{"formula": "monoclinic Na₂CaHfTe₄", "sg": "#10", "case": "-2.4% biaxial strain in the (001) plane", "xc": "HSE06", "average volume per atom [Å³ per atom]": 29.7}
{"formula": "orthorhombic SiC (silicon carbide)", "sg": "#58", "experimental value": "SiC (R3m): volume = 10.34 Å³/atom (diffraction)", "xc": "GFN1-xTB (tight binding)", "average volume per atom [Å³ per atom]": 11.6}
{"formula": "ZnHfN2", "sg": "P3m1", "xc": "PET-MAD-S 1.6 (machine-learned potential)", "average volume per atom [Å³ per atom]": 11.9}
{"formula": "hexagonal WZrC₂", "sg": "#174", "xc": "r2SCAN", "average volume per atom [Å³ per atom]": 12.2}